First-principles data

We ran r²SCAN+rVV10 on YWN2 (space group Pnma) and found that its heat of formation is -1.33 eV/atom.
We ran r2SCAN on CaMg₄Cu₂ (space group P4₂/mnm, no. 136) and found that its λ⟨ω²⟩ (r2SCAN, with any SOC correction) is 89 meV² and its r2SCAN logarithmically averaged phonon energy ħω_log, with the spin-orbit coupling correction if any is 14.0 meV.
We ran r2SCAN on TmTaB4 (space group Pbam) and found that its average interband ε_2 from 800 to 2500 nm is 23.9, its volume-normalized absorption cross-section of a small spherical particle in water, averaged over λ = 700–1350 nm is 5.2 μm² per μm³ and its volume-normalized absorption cross-section of a small spherical particle in water, averaged over λ = 400–700 nm is 11.7 μm² per μm³.
We ran G₀W₀@r²SCAN, with spin-orbit coupling where it matters, at 300 K on chalcopyrite BeSiP₂ and found that its m*_DOS (electrons, G0W0) is 0.89 mₑ.
When Ti₅NbC₅ (space group Cm, no. 8) is calculated with r2SCAN, the total magnetic moment per atom is 0.00 μB/atom.
When Sc₃Te₄ (space group R3m, no. 160) is calculated with the Boltzmann equation for a metal (r²SCAN, scaled by Ziman's formula, with PBEsol's spin-orbit correction), the electrical resistivity due to phonon scattering at 77 K in the Ziman approximation, using r2SCAN with any correction for spin-orbit interaction is 20.96 μΩ·cm.
When Mn3Si (Fm-3m) is measured, the band gap is 0 eV (a metal, no gap). We ran r²SCAN+DMFT at 600 K with a fixed double counting on Mn₃Si (space group Fm3̄m, no. 225) and found that its light transmittance τ_v (metal film, thickness 10 nm, DMFT) is 15 %, its paramagnetic gap from the DMFT optics calculation is 0.0 eV, its DMFT optical conductivity integrated up to 0.5 eV, normalized to the band-structure value is 65 %, its absorption coefficient at a wavelength of 5000 nm from dynamical mean-field theory is 23.6 per μm and its DMFT reflectance at 5000 nm is 84 %.
When Zr3C2S (space group P63/mmc) is calculated with r2SCAN, the volume is 14.7 A^3/atom.